First-principles data

| crystal | space group | theory | volume [Å³/atom] | observed |
|---|---|---|---|---|
| BaFePO₅H | P2₁2₁2₁ | r2SCAN+U | 12 | - |
| Cr₅MoGe₂ | P-4m2 | r2SCAN | 13 | - |
| Ni₃Hf₃Sb₄ | I-43d | r2SCAN | 18 | - |
| VNbCl₆ | P-31m | r2SCAN+U+rVV10 | 24 | - |
| Ge2P2Se6 | Pc | r2SCAN+rVV10 | 25 | - |
| CuCs₂I₂Cl₄ | I4/mmm | r2SCAN+rVV10 | 32 | - |
| MgRu2Sn | P4/mmm | r2SCAN | 16 | - |
| CuYBaO₃ | Cmcm | r2SCAN | 17 | - |
| TiMnLiF₆ | P321 | r2SCAN+U | 12 | - |
| Cu2C5NH4SBr | Pc | r2SCAN | 13 | volume 13.11 Å³/atom (298 K, diffraction) |
| Ca₅Si₂As₆ | Pbam | r2SCAN | 24 | - |
| InIrRhNb | I-4m2 | r2SCAN | 16 | - |
| AgTaSc | P4/nmm | r2SCAN | 19 | - |
| Pt₂MgP | Pnma | r2SCAN | 16 | - |
| CaRuGa2 | Cmcm | r2SCAN | 19 | - |
| Sn₄Ga₃ZnBa₂ | P-4m2 | r2SCAN | 27 | - |